Computed values

Calculations on As5 P1 (Aem2) with DFT (LDA) yield a volume of 20.3 Å³ per atom. With DFT-r2SCAN, we obtain for PtAg8 (I4/mmm) a volume of 17.0 Å³ per atom. With DFT-HSE06, we obtain for Al1 Ga1 Ni8 V2 (P-1) a volume of 11.2 Å³ per atom. With DFT-r2SCAN, we obtain for Ti5Mo3 (P4/mmm) a volume of 16.3 Å³ per atom. With MACE-MPA-0 (machine-learned potential), we obtain for P4 Ti1 (C2/c) a volume of 17.4 Å³ per atom. With PET-OMat-S (machine-learned potential), we obtain for AgZnInTe3 (Cm) a volume of 33.2 Å³ per atom. With SevenNet-0 (machine-learned potential), we obtain for layered hexagonal MgMoN2 a volume of 9.9 Å³ per atom. Experiment gives it a volume of 9.68 Å³/atom (298 K, diffraction). Calculations on Bi2 Sr3 (R-3c) with DFT-PBEsol yield a volume of 44.8 Å³ per atom. Calculations on Bi1 S1 Sb1 Se1 Te1 (Cm) with PET-OMat-S+D3(BJ) (machine-learned potential) yield a volume of 28.6 Å³ per atom. Calculations on In1 La1 Se3 Zn1 (P21/m) with MACE-MPA-0 (machine-learned potential) yield a volume of 31.2 Å³ per atom. With DFT-PBEsol, we obtain for Au2 Ca1 Sr1 Zn2 (P-3m1) a volume of 22.6 Å³ per atom. Calculations on Te3 Zr1 (P21/m) with rev-vdW-DF2 yield a volume of 29.1 Å³ per atom. As measured, Te3 Zr1 (P21/m) has a volume of 28.95 Å³/atom (293 K, diffraction). Calculations on SrAuP (P63/mmc) with DFT-r2SCAN yield a volume of 23.2 Å³ per atom. With r2SCAN-L, we obtain for Ge3 In1 (I4/mmm) a volume of 21.3 Å³ per atom. With DFT-PBEsol, we obtain for Ga1 In4 P3 Sb2 (Imm2) (remark: doubtful: it relaxed to a cell whose proportions differ from the given one's by over 8%) a volume of 27.7 Å³ per atom. With DFT-PBEsol, we obtain for Br2 Cs1 F2 Rb1 (I4mm) a volume of 28.2 Å³ per atom. With DFT-HSE06, we obtain for NaScGe2O6 (C2/c) a volume of 12.6 Å³ per atom. When NaScGe2O6 (C2/c) is measured, the volume is 12.38 Å³/atom (293 K, diffraction). With DFT-r2SCAN, we obtain for As4 Hf1 Ti1 W2 (Cm) a volume of 17.4 Å³ per atom. Calculations on HfWO5 (Pm) with PET-MAD-S 1.6 (machine-learned potential) yield a volume of 12.8 Å³ per atom. With SevenNet-0 (machine-learned potential), we obtain for Ag1 Cu1 F8 Ti1 (P3m1) a volume of 13.4 Å³ per atom. With DFT-r2SCAN, we obtain for Au1 Pt3 Zn2 (P4/mmm) a volume of 14.9 Å³ per atom. Calculations on KPrTe2 (R-3m) with DFT-r2SCAN yield a volume of 38.2 Å³ per atom. In the lab, KPrTe2 (R-3m) shows a volume of 37.21 Å³/atom (diffraction). With r2SCAN+D3(BJ)-ATM, we obtain for Ca5 Mg1 (P-6m2) a volume of 39.3 Å³ per atom. Calculations on Ba1 Sn1 Sr1 Te3 (C2) with DFT-r2SCAN yield a volume of 39.0 Å³ per atom. With MACE-MPA-0 (machine-learned potential), we obtain for HfV2O6 (C2/m) a volume of 14.3 Å³ per atom. Calculations on Ge2 Ir1 Ni1 (Pmc21) with DFT-r2SCAN yield a volume of 14.5 Å³ per atom. With PET-OMat-S (machine-learned potential), we obtain for Mo2 V9 (C2/m) a volume of 13.8 Å³ per atom. Calculations on Ca3 Sr4 (I4/mmm) with PET-MAD-S 1.6 (machine-learned potential) (remark: doubtful: it relaxed to a cell whose proportions differ from the given one's by over 8%) yield a volume of 50.2 Å³ per atom. Calculations on lacunar spinel V4GaS8 (F-43m) with DFT-PBEsol yield a volume of 16.5 Å³ per atom. Measurements on V4GaS8 (F-43m) find a volume of 17.34 Å³/atom (diffraction). Calculations on N3 Rh1 Sr3 (P63/m) with CHGNet 0.3.0 (machine-learned potential) yield a volume of 19.6 Å³ per atom. Calculations on Zr3NbN3 (Cmcm) with DFT-r2SCAN yield a volume of 13.3 Å³ per atom. Calculations on Sr3CaMgIn3 (R3m) with DFT-PBEsol yield a volume of 31.3 Å³ per atom.